Calculated properties

According to r2SCAN, Li4LuSc3C2O4 in R3m has a volume of 10.6 Å³ per atom. According to HSE06+D3, BaCdZnAs2 in Pnma has a volume of 23.9 Å³ per atom. At the r2SCANh level, Zn10Si9As12P4Te4 in I-4 shows a volume of 22.1 Å³ per atom. According to r2SCAN+rVV10, MgZn4Te5 in P3m1 has a volume of 29.1 Å³ per atom. According to r2SCAN+rVV10, In4Ga4GeSiTe8 in P-4 has a volume of 31.4 Å³ per atom. According to r2SCAN, Y4Mg3In14Sn3N24 in Cm has a volume of 15.1 Å³ per atom. At the r2SCAN+U level, MgRh2TiO6 in R3 shows a volume of 10.3 Å³ per atom. At the HSE06 level, ZnBeSi2N4 in Pc shows a volume of 9.3 Å³ per atom. According to rev-vdW-DF2, Sr3La2Te10 in I4/mmm has a volume of 33.1 Å³ per atom. At the r2SCAN level, NaLa3O4 in Pm-3m shows a volume of 16.4 Å³ per atom. According to r2SCAN, RbPbNb3WO12 in R3m has a volume of 14.0 Å³ per atom. According to r2SCAN+rVV10, HgCd3S4 in P-43m has a volume of 25.1 Å³ per atom. At the r2SCAN level, Ge4Mo3N9 in P63/mmc shows a volume of 11.3 Å³ per atom. According to r2SCAN, MnSi4P5 in P1 has a volume of 16.2 Å³ per atom. According to r2SCAN, PbSb2O6-type CaSb2O6 in P-31m has a volume of 13.4 Å³ per atom. In the lab, CaSb2O6 (P-31m) shows a volume of 13.27 Å³/atom (294 K, diffraction). At the r2SCAN+U level, TlV3O8 in P21/m shows a volume of 13.7 Å³ per atom. Experiment gives TlV3O8 (P21/m) a volume of 13.55 Å³/atom (diffraction). According to PBEsol, Mg4Pt2H in I-42m has a volume of 16.0 Å³ per atom. According to PBE0, Sr2SF2 in P-3m1 has a volume of 20.7 Å³ per atom. At the r2SCANh level, Tl2CaTe2 in R-3m shows a volume of 35.3 Å³ per atom. According to r2SCAN, wadsleyite (Mg2SiO4) has a volume of 9.6 Å³ per atom. When it is measured, the volume is 9.61 Å³/atom (diffraction). At the r2SCAN level, Sr3MoO6 in P21/c shows a volume of 14.7 Å³ per atom. According to r2SCAN, HgZnSi2As4 in I-4 has a volume of 22.7 Å³ per atom. At the r2SCAN level, chalcopyrite CuInSe2 in I-42d shows a volume of 24.6 Å³ per atom. Experiment gives CuInSe2 (I-42d) a volume of 24.29 Å³/atom (diffraction). At the r2SCAN level, WRhPd in Imm2 shows a volume of 14.6 Å³ per atom.